Computed values

InO3Sc (R-3c, No. 167) by PBEsol => volume 12 Å³ per atom
vacancy-ordered double perovskite Cs2I6Sn by MACE-MPA-0 (machine-learned potential) => bulk modulus 9 GPa
hcp Cu (P63/mmc, No. 194), under 9 GPa by PBEsol => density of states within about 0.2 eV of the Fermi level 0.313 states/eV per atom
Al4C4Ta (P-3m1, No. 164) by RPBE (remark: doubtful: it includes the strain energy of another functional's geometry) => energy of formation -0.2 eV per atom
CrCsO3Rb2 (P213, No. 198) by PBE+U => net moment 0.4 μB per atom
As2Ga3Sb (P3m1, No. 156) by r²SCAN => bulk modulus 64 GPa
Co (Fm-3m, No. 225) by PW91 => density of states within about 0.2 eV of the Fermi level 1.143 states/eV per atom, mean Fermi velocity 3.767 10⁵ m/s, spin polarisation near the Fermi level -74.06 %, largest spin moment on one atom 1.681 μB [measured: Co (cubic close-packed (fcc), nanocrystalline, Fm-3m): ordered moment 1.8 μB (film, 21.6 nm, for Co, 300 K, SQUID magnetometry)]
Hg2SSe (Cm), +1.6% biaxial strain in the (010) plane by PET-OMAD-S (machine-learned potential) => energy relative to the unstrained cell 3.125 meV/atom, mean in-plane stress, positive in tension 1.142 GPa
C4Si (R3m, No. 160), (0001) biaxial strain, ε = -2% by MEAM (force field) => volume 7 Å³ per atom
ordered Hg0.5Zn0.5S (P3m1, No. 156) by SevenNet-0 (machine-learned potential) => shear modulus (Hill average) 18.48 GPa, Young's modulus (Hill average) 49.68 GPa, elastic constant C11 76.35 GPa, elastic constant C12 43.87 GPa, elastic constant C13 35.25 GPa, elastic constant C33 98.42 GPa
CGePb2 (P-4m2, No. 115) by PBEsol+SOC (remark: doubtful: it includes the strain energy of another functional's geometry) => energy of formation 1.0 eV per atom
VMnN (I-4m2) by r²SCAN (remark: doubtful: it includes the strain energy of another functional's geometry) => energy of formation -0.7 eV per atom
ordered In0.4Ga0.6Sb0.4As0.6 (Imm2, No. 44) by PBE => volume 29 Å³ per atom
Cu2Li (I4/mmm, No. 139) by vdW-DF-C09 => volume 12 Å³ per atom
CSiSnTa (Pmm2, No. 25), (001) biaxial strain, ε = -2.4% by PBEsol => longest distance from Sn to its first shell of neighbours 2.158 Å, strain normal to the (001) plane 1.166 %
Zr3NbTi4Si8 (Pmm2), -0.8% biaxial strain in the (001) plane by PBE => volume 16 Å³ per atom